When InPt4Tm (F-43m, cubic) is calculated with GGA-PBE (remark: 4f levels left out), the calculated energy band gap is 0.00 eV.
When Sr2Cu(OH)6 (P21/c) is calculated with r²SCAN+rVV10, the V/N is 9.3 Å³ per atom. Experiment gives it a volume of 9.61 Å³/atom (296 K, diffraction).